First-principles data

Mg2AgGaSe4(100) surface in No. 121, 11.9 Å thin film by DFT (PBEsol) -> surface energy 0.71 J/m²
Zn2SiO4-V in Imma by r²SCAN+D3(BJ)-ATM -> energy of formation -2.20 eV per atom [measured: Zn2SiO4 (R-3): formation enthalpy -1636.7 kJ/mol (298 K)]
LiSrP in No. 129, neutral vacancy on the strontium sublattice, 24-atom simulation cell by HSE12 (remark: doubtful: the moment doesn't fit the electron count, so bands are partly filled on this k-mesh) -> computed widest gap near the Fermi level 1.892 eV, computed gap between filled and empty levels 0.000 eV, net spin moment of the cell 1 μB, largest spin moment on one atom 0.159 μB
V9Cu in Cmmm, (010) surface, 4.0 Å film by DFT (PBEsol) -> density of states within about 0.2 eV of the Fermi level 1.529 states/eV per atom
Mn4CoTe6 in No. 148 by DFT (PBEsol) -> volume 20.2 Å³ per atom
Sr2PrSbO6 in No. 14 by r2SCAN meta-GGA -> energy of formation -2.95 eV per atom
TiZn(101) surface in No. 123, 18.0 Å thin film by r²SCAN+rVV10 -> work function 4.47 eV
CsGeBiBr6 in No. 149 by r2SCAN meta-GGA -> volume 42.2 Å³ per atom
lead selenate (PbSeO4) in No. 14 by HSE06 hybrid DFT -> computed widest gap near the Fermi level 5.126 eV, computed gap between filled and empty levels 5.126 eV [measured: band gap 4.3 eV (powder, diffuse reflectance)]
CaNi2In2 in No. 2 by r²SCAN+rVV10 -> density of states within about 0.4 eV of the Fermi level 0.622 states/eV per atom
ScGa3Al3N7 in No. 8, substitutional cadmium on the aluminum site (site 2 of 3), 1 in every 9 substituted by r2SCAN meta-GGA -> net spin moment of the cell 1 μB, largest spin moment on one atom 0.436 μB
zinc-blende AlP in F-43m by PBEsol+D3(BJ) -> static permittivity 10.4 [measured: static permittivity 9.8 (300 K)]
lead zirconate (PbZrO3) in No. 74, substitutional gallium on the lead site, 1 in every 8 substituted by DFT (PBEsol) -> net spin moment of the cell 1 μB
InGa2AlSe6 in C2/c, (001) surface, 9.8 Å film by HSE06 hybrid DFT -> computed band gap 2.10 eV
Hf2TaC2N in No. 156 by rMS-RPBEl -> density of states within about 0.4 eV of the Fermi level 0.264 states/eV per atom
LiLaAg2P2 in P-3m1 by mTASK -> hole mass (harmonic mean over directions) 0.224 m_e
La2Au4Ga3Sb in No. 115, neutral gallium-on-gold antisite (site 2 of 3), 30-atom simulation cell by HSE06 hybrid DFT -> density of states within about 0.4 eV of the Fermi level 0.355 states/eV per atom
Au4GaSnSb2 in I4/mmm, neutral Sb vacancy, 32-atom cell by HSE06 hybrid DFT -> density of states within about 0.4 eV of the Fermi level 0.380 states/eV per atom
CoCu2Al3(11-20) surface in No. 156, 5.4 Å thin film by HSE06 hybrid DFT -> computed band gap 0.00 eV
NbW2ReSe8 in No. 44, neutral vacancy on the selenium sublattice (site 2 of 4), 24-atom cell, chemical potentials of the pure elements by r²SCAN+rVV10 (remark: doubtful: it includes the strain energy of another functional's geometry) -> defect formation energy 2.97 eV
Ba2Au3Cu in No. 69, neutral vacancy on the gold sublattice (site 1 of 2), 36-atom simulation cell by r2SCAN meta-GGA -> density of states within about 0.4 eV of the Fermi level 0.398 states/eV per atom
Ti4CoAg in No. 123 by DFT (PBEsol) -> energy of formation -0.20 eV per atom
YRh2Zn2(100) surface in No. 127, 10.8 Å thin film by DFT (PBEsol) -> surface energy 1.97 J/m²
VCoNi2Si5 in No. 44 by PET-OMat-S (machine-learned potential) -> shear modulus (Hill average) 55.58 GPa, Young's modulus (Hill average) 148.8 GPa, Poisson's ratio (Hill average) 0.339, longitudinal speed of sound in a polycrystal 6.668 km/s, transverse speed of sound in a polycrystal 3.294 km/s, elastic Debye temperature 465.3 K
Sr2HfS4 in No. 55 by DFT (PBEsol) -> hole mass (harmonic mean over directions) 0.561 m_e, shear modulus (Hill average) 31.26 GPa, Young's modulus (Hill average) 79.34 GPa, Poisson's ratio (Hill average) 0.269, longitudinal speed of sound in a polycrystal 4.565 km/s
Ti5TaIr2 in P-4m2, neutral Ir-on-Ti antisite (site 1 of 2), 32-atom cell, from the pure elements by MS-PBEl (remark: doubtful: it includes the strain energy of another functional's geometry) -> defect formation energy -1.11 eV
MgTiGa2 in No. 123, neutral titanium-on-gallium antisite, 32-atom cell, chemical potentials of the pure elements by DFT (PBEsol) -> defect formation energy 0.92 eV
ScCr2Te4 in C2/m, (001) surface, 12.2 Å film by HSE06 hybrid DFT -> computed band gap 0.00 eV
ordered TlBr0.8I0.2(100) surface in No. 12, 6.8 Å thin film by GW (G0W0@r²SCAN) -> computed band gap 4.67 eV
HgBiAs, thin (11-20)-oriented layer, thickness ~8 Å, In replacing the outermost Hg atoms by DFT (PBEsol) -> mean distance to the nearest neighbour 2.808 Å, height between the outermost atoms 6.480 Å, distance from a replaced site to the nearest atom of the rest of the film 3.017 Å
MoTlOI4 in No. 5 by PBEsol+DMFT (remark: not the ground state) -> largest lasting moment of a d shell in the paramagnet 0.917 μB, largest instantaneous moment of a d shell 1.794 μB
PdF3 in P321, (10-10) surface, 10.9 Å film by HSE06 hybrid DFT -> computed band gap 0.00 eV